Simulation summary

Experimentally, FeO4V (P-1) has a formation enthalpy of -277.72 kcal/mol, or -2.0072 eV/atom (298 K). Calculations on FeO4V [F222] with r²SCAN (remark: doubtful: it includes the strain energy of another functional's geometry) yield a formation energy of -2.05 eV per atom. Measurements on unstrained O2Si (P41212) find a highest zone-centre phonon of 1196 cm⁻¹ (powder, infrared spectroscopy). With r²SCAN, we obtain for low cristobalite (O2Si) (+2.25% shear, axes [110] and [001]) (remark: without LO-TO splitting) a highest zone-center phonon of 1199 cm⁻¹. When GaSb (F-43m) is measured, the highest zone-centre phonon is 225.6 cm⁻¹ (zinc blende, Raman scattering). Calculations on zinc-blende GaSb [F-43m] with MS2 (remark: without LO-TO splitting) yield a highest zone-center phonon of 227 cm⁻¹. When CTi (Fm-3m) at ambient pressure is measured, the volume is 10.13 Å³/atom (diffraction). Calculations on rock-salt CTi [Fm-3m] (P = 3 GPa) with r²SCAN yield a volume of 10.1 Å³ per atom. With DFT-LDA, we obtain for monoclinic NiP2 (under biaxial strain of -0.8% in the (100) plane) (remark: without LO-TO splitting) a highest zone-center phonon of 489 cm⁻¹. Calculations on ordered Sc0.5In0.5N [R-3m] (under biaxial strain of +3% in the (10-10) plane) with GGA-PBEsol yield a lowest optical phonon at the zone centre (negative if imaginary) of 97.82 cm⁻¹. With GGA-PBE, we obtain for AlN2Y [P4/mmm] a lowest optical phonon at the zone centre (negative if imaginary) of -303.8 cm⁻¹. With MACE-MPA-0 (machine-learned potential), we obtain for ZnRuAs2 [R3m] a volume of 22.0 Å³ per atom. Calculations on ordered Sr0.5Ca0.5RuO3 [I-42m] (uniaxially strained by -2% along [100]) with GGA-PBEsol yield a density of states within about 0.2 eV of the Fermi level of 0.894 states/eV per atom. Calculations on Co4RuSi10 [C2/m] (P = 2 GPa) with GFN1-xTB (tight binding) yield a volume of 14.1 Å³ per atom. Calculations on KLuS2 [R-3m] with PBE0@PBE yield a computed smallest direct gap of 5.071 eV. With GGA-PBEsol, we obtain for Mg6S5Te [P3m1] a formation energy of -1.29 eV per atom. With GGA-PBE, we obtain for CoO6Pb2Re [I4/m] a density of states within about 0.2 eV of the Fermi level of 0.458 states/eV per atom, a spin polarisation near the Fermi level of -58.42 % and a largest spin moment on one atom of 2.377 μB. Calculations on BiSe4V [Cm] (P = 0.5 GPa) with PBE+D3(BJ) yield a lattice constant a of 11.74 Å, a lattice constant b of 3.539 Å, a lattice constant c of 6.731 Å, a density of 6.985 g/cm³, a mean distance to the nearest neighbour of 2.549 Å and a shortest distance from Bi to its first shell of neighbours of 2.878 Å. With GGA-PBEsol, we obtain for Al4As5Ga3P2 [Cm] (under biaxial strain of -2% in the (010) plane) an electron effective mass of 0.33 electron masses. Calculations on F5KRbV [C2/m] with r²SCAN yield a largest spin moment on one atom of 1.850 μB. As measured, Rh5Y (P6/mmm) has a volume of 16.38 Å³/atom (diffraction). Calculations on Rh5Y [P6/mmm] with GGA-PBEsol yield a volume of 16.3 Å³ per atom. With GGA-PBE, we obtain for NaAgO [F-43m] an energy relative to the I4/mmm structure of 308.0 meV/atom. Calculations on ordered Mg0.6Cd0.4O [Immm] (with the lattice vectors of Mg3Zn2O5) with HSE yield a computed band gap of 3.28 eV. Calculations on ordered Sn0.5Ge0.5O2 [I41/a] with GLLB-SC yield an electron effective mass of 0.23 electron masses. With PET-OMAD-S (machine-learned potential), we obtain for Ag3In3Li2 [Cm] a bulk modulus of 62 GPa. Calculations on MgO3Ti [P4mm] (P = 2.5 GPa) with r²SCAN yield a change in volume of -3.338 %. Calculations on a freestanding sheet of Bi2GeS2Te2 (+0.8% in-plane uniaxial strain perpendicular to the shortest lattice vector) with r²SCAN (remark: doubtful) yield an ionization energy of 5.78 eV. Calculations on Heusler Co2FeIn [Fm-3m] (under biaxial strain of +3% in the (001) plane) with GGA-PBE yield a mean Fermi velocity of 4.526 10⁵ m/s, a largest spin moment on one atom of 2.831 μB, an energy relative to the unstrained cell of 11.99 meV/atom and a mean in-plane stress, positive in tension of 4.933 GPa. With PET-OMAD-S (machine-learned potential), we obtain for CGePbSn [R3m] a formation energy of 0.82 eV per atom. Calculations on Pb2S6VZr [P-3m1] with optB86b-vdW yield a density of states within about 0.2 eV of the Fermi level of 0.337 states/eV per atom, a spin polarisation near the Fermi level of 38.21 % and a largest spin moment on one atom of 0.439 μB. Calculations on BaNb3O6 [R3m] (-0.5% uniaxial strain along [0001]) with GGA-PBE yield a density of states within about 0.2 eV of the Fermi level of 0.322 states/eV per atom. Calculations on MoTa6 [C2/m] (uniaxially strained by +3% along [010]) with GGA-PBEsol yield a longest distance from Mo to its first shell of neighbours of 2.793 Å and a mean transverse strain of -1.017 %. With GGA-PBEsol, we obtain for HfO4Si [P21] (under biaxial strain of -2% in the (001) plane) a longest distance from Hf to its first shell of neighbours of 1.946 Å and a strain normal to the (001) plane of -0.018 %. With revPBE, we obtain for a sheet of Sn3V2O8 (+2.4% biaxial strain in its plane) a hole mass (harmonic mean over directions) of 1.601 m_e, an energy relative to the unstrained cell of 1.880 meV/atom and a mean in-plane stress, positive in tension of 0.473 N/m. With GGA-PBE, we obtain for B6N5P [Cm] (under biaxial strain of -2.4% in the (001) plane) an energy relative to the unstrained cell of 19.64 meV/atom and a mean in-plane stress, positive in tension of -19.47 GPa. Measurements on NNb (hexagonal epsilon-NNb, P63/mmc) find a bulk modulus of 360 GPa (powder, synchrotron XRD in diamond-anvil cell). With GGA-PBE, we obtain for δ′-NNb [P63/mmc] (P63/mmc before relaxation) a bulk modulus of 316 GPa.